Simulation summary

formula & symmetry & case & functional & V/N [Å³/atom] & measured \\
\hline
Pd4AuSn & C2/m, monoclinic & - & SOGGA & 15.5 & - \\
BeZn4SeTe4 & Imm2, orthorhombic & - & r2SCAN meta-GGA & 26.1 & - \\
Ba4H4At3Cl & I4mm, tetragonal & - & PET-MAD-S 1.6 (machine-learned potential) & 30.6 & - \\
B19 VPt & - & +4.5% [001] uniaxial strain & MEAM (force field) & 14.3 & unstrained VPt (P4/mmm): volume 14.08 Å³/atom (diffraction) \\
Sr2ZnO2Br2 & C2/m, monoclinic & - & DFT (PBEsol) & 21.3 & - \\
WMo3S6Te2 & P3m1 & - & rVV10 & 20.4 & - \\
TaTi3Au2 & Amm2, orthorhombic & - & vdW-DF-cx & 16.8 & - \\
K2Li2ThO4 & C2/m, monoclinic & - & r2SCAN0 & 15.8 & - \\
Hg6SSe2Te3 & P3m1, trigonal & - & Stillinger-Weber (force field) & 30.2 & - \\
Ga5As4Sb & I-4m2, tetragonal & - & r2SCAN meta-GGA & 23.9 & - \\
TaNb2W2Ti & Cmmm, orthorhombic & - & DFT (PBEsol) & 16.7 & - \\
Hf5Cd & P4/mmm, tetragonal & +1% [100] uniaxial strain & r2SCAN meta-GGA & 22.1 & - \\
Ir4Ni2AlIn5 & I4/mmm, tetragonal & - & vdW-DF-cx & 15.9 & - \\
ScMoN3 & Pmc2_1, orthorhombic & - & r2SCAN meta-GGA & 11.9 & - \\
Mo4C3Si & Pmm2 & - & MS-PBEl & 11.5 & - \\
Ge8S3SeTe4 & R-3m & - & r2SCAN meta-GGA & 23.4 & - \\
NbHf5C6 & P-3m1, trigonal & - & r2SCAN meta-GGA & 12.3 & - \\
WGe5C6 & C222, orthorhombic & - & GFN1-xTB (tight binding) & 12.9 & - \\
GeBiSe3 & R-3 & - & rVV10 & 28.6 & - \\
silver(I) cyanide & R3m, rhombohedral & - & rVV10 & 18.0 & - \\
RbMgAgTe2 & I-4m2, tetragonal & - & DFT-LDA & 29.4 & - \\
LaScZn2 & P4/mmm, tetragonal & - & r2SCAN+SOC & 22.1 & - \\
Zn3Ta2O8 & Cmce, orthorhombic & - & r2SCAN meta-GGA & 12.1 & Zn3Ta2O8 (C2/c): volume 12.26 Å³/atom (diffraction) \\
PdRhIn2 & Fm-3m, cubic & - & PET-OMat-S (machine-learned potential) & 17.5 & - \\